Computed values

La3AgSnS7 (P63) | r2SCANh | volume: 23.9 Å³/atom
indium tin telluride (InSnTe) (R-3m) | r2SCAN | volume: 37.1 Å³/atom
Cs3BO3 (P6_3/m) | PBE | volume: 28.3 Å³/atom
Ho-Au-Zn compound HoAu4Zn2 (I4/mmm) | vdW-DF3-opt2 | volume: 17.9 Å³/atom
lead chromium selenide (PbCr2Se4) (P2/m) | r2SCAN | volume: 24.2 Å³/atom
gadolinium oxide (Gd2O3) (Pnma) | PBE | volume: 15.1 Å³/atom [measured: Gd2O3 (Ia-3): volume 15.70 Å³/atom (diffraction)]
rubidium strontium fluoride (RbSrF3) (Pnma) | r2SCAN | volume: 20.1 Å³/atom
thallium lead tin sulfide (Tl2PbSnS4) (P2_12_12) | r2SCAN+rVV10 | volume: 27.1 Å³/atom